How well do first-principles methods describe Ca5Sb3 (P63/mcm)?

Volume
- calculated, DFT-r2SCAN: 30.96 Å³/atom
- calculated, r²SCAN+rVV10: 30.5 Å³/atom
- calculated, DFT-PBEsol: 29.78 Å³/atom
- calculated, DFT-PBE: 31.13 Å³/atom
- lab: 31.02 Å³/atom (diffraction)

Lattice constant c
- calculated, DFT-r2SCAN: 6.985 Å
- lab: 7.025 Å (diffraction structure determination)

Lattice constant a
- calculated, DFT-r2SCAN: 9.056 Å
- lab: 9.031 Å (diffraction)